Simulation summary

In experiments on MgZnO2 (alloy, P63mc), the band gap is 4.5 eV (film). r²SCAN predicts that orthorhombic MgZnO₂ in Pmc2₁, #26 has a computed Eg (direct) of 2.660 eV.

r²SCAN gives a 2D form of gallium(II) sulfide (GaS) a computed maximum gap around the Fermi energy of 2.797 eV and a computed E_gap (HOMO-LUMO) of 2.797 eV.

r²SCAN gives trigonal Ge₂SbGaTe₅ in P3m1, #156 a density of states N(E) averaged over approximately EF ± 0.4 eV of 0.330 states/eV per atom.

PBE+D3(BJ) gives monoclinic HfZrSe₂Te₂ in P2/m, #10 an E_f of -1.1 eV atom⁻¹.